First-principles data

TaMoC2 (P4/mmm)
functional: PET-OMat-S (machine-learned potential)
Hill-averaged shear modulus G_H: 162.1 GPa
Young's modulus (Voigt–Reuss–Hill average): 416.7 GPa
elastic stiffness constant C11: 538.2 GPa
elastic stiffness constant C12: 264.5 GPa
elastic stiffness constant C13: 168.6 GPa
elastic stiffness constant C33: 630.1 GPa

Cu2ClI (Pmc21)
functional: SevenNet-l3i5 (machine-learned potential)
Hill-averaged shear modulus G_H: 12.45 GPa
Young's modulus (Voigt–Reuss–Hill average): 34.12 GPa

ordered CdSe₀.₅Te₀.₅ (No. 156)
functional: SevenNet-0 (machine-learned potential)
Hill-averaged shear modulus G_H: 9.21 GPa
Young's modulus (Voigt–Reuss–Hill average): 25.47 GPa
relative energy E_rel (reference: R3m structure): 0.11 meV per atom

Nb₅C₂N₃ (No. 12)
functional: PET-OMat-S (machine-learned potential)
Hill-averaged shear modulus G_H: 137.1 GPa
Young's modulus (Voigt–Reuss–Hill average): 354.0 GPa
Voigt-Reuss-Hill Poisson ratio ν_VRH: 0.291
v_L (polycrystal): 7.712 km s⁻¹
v_t (polycrystal): 4.189 km s⁻¹
elastic Debye temperature θ_D: 620.6 K

MnFePtAl (F-43m)
functional: MACE-MPA-0 (machine-learned potential)
Hill-averaged shear modulus G_H: 63.97 GPa
Young's modulus (Voigt–Reuss–Hill average): 171.7 GPa
elastic stiffness constant C11: 212.5 GPa
elastic stiffness constant C12: 166.0 GPa
elastic stiffness constant C44: 122.4 GPa
Voigt-Reuss-Hill Poisson ratio ν_VRH: 0.342

In2SeS (R3m)
functional: SevenNet-0+D3(BJ) (machine-learned potential)
Hill-averaged shear modulus G_H: 14.64 GPa
Young's modulus (Voigt–Reuss–Hill average): 38.89 GPa
elastic stiffness constant C11: 75.24 GPa
elastic stiffness constant C12: 34.95 GPa
elastic stiffness constant C13: 17.73 GPa
elastic stiffness constant C33: 56.56 GPa

HfVC (No. 156)
functional: MACE-MPA-0 (machine-learned potential)
Hill-averaged shear modulus G_H: 63.49 GPa
Young's modulus (Voigt–Reuss–Hill average): 166.9 GPa
elastic stiffness constant C11: 277.4 GPa
elastic stiffness constant C12: 75.77 GPa
elastic stiffness constant C13: 86.51 GPa
elastic stiffness constant C33: 296.5 GPa

Cu₆GaBi (No. 187)
functional: PET-OMat-S (machine-learned potential)
Hill-averaged shear modulus G_H: 28.11 GPa
Young's modulus (Voigt–Reuss–Hill average): 77.08 GPa
elastic stiffness constant C11: 117.0 GPa
elastic stiffness constant C12: 79.48 GPa
elastic stiffness constant C13: 89.84 GPa
elastic stiffness constant C33: 160.6 GPa

Pd3Zn3SnGe (Pm)
functional: PET-OMat-S (machine-learned potential)
Hill-averaged shear modulus G_H: 18.71 GPa
Young's modulus (Voigt–Reuss–Hill average): 52.86 GPa
Voigt-Reuss-Hill Poisson ratio ν_VRH: 0.413
v_L (polycrystal): 3.715 km s⁻¹
v_t (polycrystal): 1.433 km s⁻¹
elastic Debye temperature θ_D: 191.6 K

GePb₇C₇Sn (No. 156)
functional: MACE-MPA-0 (machine-learned potential)
Hill-averaged shear modulus G_H: 15.53 GPa
Young's modulus (Voigt–Reuss–Hill average): 43.22 GPa
elastic stiffness constant C11: 123.7 GPa
elastic stiffness constant C12: 61.55 GPa
elastic stiffness constant C13: 40.67 GPa
elastic stiffness constant C33: 84.51 GPa

B1 ZnO
functional: PBEsol
Hill-averaged shear modulus G_H: 69.22 GPa
Young's modulus (Voigt–Reuss–Hill average): 184.9 GPa
v_t (polycrystal): 3.162 km s⁻¹
elastic Debye temperature θ_D: 494.3 K
observed: ZnO (P63mc): shear modulus 45.5 GPa (298 K, isotropic average from single-crystal elastic constants), Young's modulus 123 GPa, transverse speed of sound 2.72 km/s; ZnO (wurtzite, P63mc): Debye temperature 416 K (extrapolated to 0 K)

In4GaAlSb6 (P3m1)
functional: PET-MAD-S 1.6 (machine-learned potential)
Hill-averaged shear modulus G_H: 22.51 GPa
Young's modulus (Voigt–Reuss–Hill average): 57.88 GPa
elastic stiffness constant C11: 78.23 GPa
elastic stiffness constant C12: 31.78 GPa
elastic stiffness constant C13: 23.15 GPa
elastic stiffness constant C33: 92.03 GPa

K₂SbNbO₆ (No. 225)
functional: MACE-MPA-0 (machine-learned potential)
Hill-averaged shear modulus G_H: 108.7 GPa
Young's modulus (Voigt–Reuss–Hill average): 262.4 GPa
elastic stiffness constant C11: 327.1 GPa
elastic stiffness constant C12: 59.78 GPa
elastic stiffness constant C44: 94.68 GPa
Voigt-Reuss-Hill Poisson ratio ν_VRH: 0.206

Zr₃BiN (No. 63)
functional: PET-OMat-S (machine-learned potential)
Hill-averaged shear modulus G_H: 43.00 GPa
Young's modulus (Voigt–Reuss–Hill average): 114.0 GPa
Voigt-Reuss-Hill Poisson ratio ν_VRH: 0.325
v_L (polycrystal): 4.414 km s⁻¹
v_t (polycrystal): 2.246 km s⁻¹
elastic Debye temperature θ_D: 279.1 K

B₅NP₄ (No. 8)
functional: PET-OMat-S (machine-learned potential)
Hill-averaged shear modulus G_H: 135.7 GPa
Young's modulus (Voigt–Reuss–Hill average): 322.5 GPa
Voigt-Reuss-Hill Poisson ratio ν_VRH: 0.188
empirical Vickers hardness estimate: 20.49 GPa
v_L (polycrystal): 10.79 km s⁻¹
v_t (polycrystal): 6.685 km s⁻¹

cubic BaZrO3 (Pm-3m), started as R3m
functional: rigid-ion Morse (force field)
Hill-averaged shear modulus G_H: 104.3 GPa
Young's modulus (Voigt–Reuss–Hill average): 262.3 GPa
elastic stiffness constant C11: 375.9 GPa
elastic stiffness constant C12: 82.81 GPa
elastic stiffness constant C44: 82.80 GPa
relative energy E_rel (reference: Pm3̄m structure): 0.00 meV per atom
observed: shear modulus 103 GPa, Young's modulus 240.5 GPa (polycrystal, 96% dense, 298 K)

HfTiIr₂Si₄ (No. 6)
functional: PET-MAD-S 1.6 (machine-learned potential)
Hill-averaged shear modulus G_H: 43.71 GPa
Young's modulus (Voigt–Reuss–Hill average): 117.7 GPa
Voigt-Reuss-Hill Poisson ratio ν_VRH: 0.346
v_L (polycrystal): 4.287 km s⁻¹
v_t (polycrystal): 2.082 km s⁻¹
elastic Debye temperature θ_D: 283.1 K

Mn₂Fe₂Ni (No. 42)
functional: MEAM (force field)
Hill-averaged shear modulus G_H: 42.10 GPa
Young's modulus (Voigt–Reuss–Hill average): 116.0 GPa

Sc₂InGaO₆ (No. 8)
functional: SevenNet-0 (machine-learned potential)
Hill-averaged shear modulus G_H: 44.18 GPa
Young's modulus (Voigt–Reuss–Hill average): 118.8 GPa
Voigt-Reuss-Hill Poisson ratio ν_VRH: 0.345
v_L (polycrystal): 6.310 km s⁻¹
v_t (polycrystal): 3.068 km s⁻¹
elastic Debye temperature θ_D: 435.3 K

Au (Fm-3m)
functional: EAM (force field)
Hill-averaged shear modulus G_H: 30.74 GPa
Young's modulus (Voigt–Reuss–Hill average): 87.28 GPa
elastic stiffness constant C11: 202.9 GPa
elastic stiffness constant C12: 169.7 GPa
elastic stiffness constant C44: 46.39 GPa
Voigt-Reuss-Hill Poisson ratio ν_VRH: 0.419
observed: shear modulus 28 GPa (fcc, 293 K), Young's modulus 81 GPa (hard), C11 192.9 GPa (single crystal), C12 162.98 GPa (single crystal, 296.5 K), C44 42 GPa (cubic, single crystal, 296.5 K), Poisson's ratio 0.42

SnGeSi4N8 (Pm)
functional: PET-OMAD-S (machine-learned potential)
Hill-averaged shear modulus G_H: 77.51 GPa
Young's modulus (Voigt–Reuss–Hill average): 201.8 GPa
Voigt-Reuss-Hill Poisson ratio ν_VRH: 0.302
empirical Vickers hardness estimate: 11.70 GPa
v_L (polycrystal): 8.030 km s⁻¹
v_t (polycrystal): 4.278 km s⁻¹

FeSi (No. 198), cell parameters taken from RuSi
functional: PET-OMat-S (machine-learned potential)
Hill-averaged shear modulus G_H: 67.89 GPa
Young's modulus (Voigt–Reuss–Hill average): 144.7 GPa
elastic stiffness constant C11: 116.8 GPa
elastic stiffness constant C12: 24.79 GPa
elastic stiffness constant C44: 88.09 GPa
Voigt-Reuss-Hill Poisson ratio ν_VRH: 0.065
observed: unstrained FeSi (P213): shear modulus 116.5 GPa (ultrasonic interferometry with synchrotron X-rays), Young's modulus 310 GPa, C11 316.7 GPa (single crystal, 300 K), C12 113 GPa (single crystal, 300 K), C44 125.2 GPa (single crystal, 300 K)

PtCo₃Si₄ (No. 146)
functional: GFN1-xTB (tight binding)
Hill-averaged shear modulus G_H: 50.83 GPa
Young's modulus (Voigt–Reuss–Hill average): 136.8 GPa
elastic stiffness constant C11: 224.5 GPa
elastic stiffness constant C12: 125.2 GPa
elastic stiffness constant C13: 111.6 GPa
elastic stiffness constant C33: 189.3 GPa

BaMgPt₆O₈ (No. 200)
functional: MACE-MPA-0 (machine-learned potential)
Hill-averaged shear modulus G_H: 62.01 GPa
Young's modulus (Voigt–Reuss–Hill average): 166.8 GPa
elastic stiffness constant C11: 263.6 GPa
elastic stiffness constant C12: 137.1 GPa
elastic stiffness constant C44: 61.19 GPa